First-principles data

* BaPdZn2 [R-3m, No. 166], +1.2% biaxial strain in the (0001) plane: OFR2 cell volume per atom 23.9 Å3/atom
* Ti4AgAl3 [I4/mmm, No. 139]: r2SCAN+D3(BJ)-ATM cell volume per atom 16.0 Å3/atom
* ordered Ge0.25Si0.75 [P-4m2, No. 115], +1.6% uniaxial strain along [100]: Tersoff (force field) cell volume per atom 20.8 Å3/atom
* rhombohedral bismuth selenide [R-3m, No. 166], -1.2% uniaxial strain along [11-20]: HSE06+D3(BJ) cell volume per atom 27.1 Å3/atom [experiment: unstrained Bi2Se3 (R-3m): volume 28.38 Å³/atom (diffraction)]